DFT results

r²SCAN+U predicts that vanadyl difluoride (VOF2) (P1, #1) has a volume of 12.5 Å³ per atom. r2SCAN meta-GGA gives La2PdSi (Amm2, #38) a volume of 26.3 Å³ per atom. r2SCAN meta-GGA gives TaMoIr6 (P4/mmm, #123) a volume of 14.6 Å³ per atom. r2SCAN meta-GGA gives CsAc(SeO3)2 (C2/c, #15) a volume of 19.7 Å³ per atom. r2SCAN meta-GGA gives Ta3C (R-3m) a volume of 15.1 Å³ per atom. r2SCAN meta-GGA predicts that BaCaAg2Au2 (P-3m1, #164) has a volume of 25.7 Å³ per atom. r2SCAN meta-GGA gives Ag13Zn3 (Amm2, #38) a volume of 16.7 Å³ per atom. r2SCAN meta-GGA gives SrCa2Ir (Pnma, #62) a volume of 30.4 Å³ per atom. r2SCAN meta-GGA predicts that SrAg2GaSn (Imm2, #44) has a volume of 23.5 Å³ per atom. r²SCAN+U+rVV10 gives CdVI4 (C2/m) a volume of 34.3 Å³ per atom. r²SCAN+rVV10 gives Ba4IrCuZn2 (P-6m2, #187) a volume of 36.4 Å³ per atom. r²SCAN+rVV10 predicts that Sr5YSe6 (C2/m, #12) has a volume of 28.9 Å³ per atom. As measured, PuAu2Si2 (I4/mmm) has a volume of 18.42 Å³/atom (diffraction). r2SCAN meta-GGA gives PuAu2Si2 (I4/mmm, #139) a volume of 18.7 Å³ per atom. As measured, C16H18 (C2/c) has a volume of 8.36 Å³/atom (123 K, diffraction). r²SCAN+rVV10 predicts that C16H18 (C2/c, #15) has a volume of 7.9 Å³ per atom. r2SCAN meta-GGA predicts that NaBaRu2O8 (C2/m) has a volume of 16.4 Å³ per atom. r²SCAN+rVV10 predicts that Nb3Ir2Se10 (P-1, #2) has a volume of 22.1 Å³ per atom.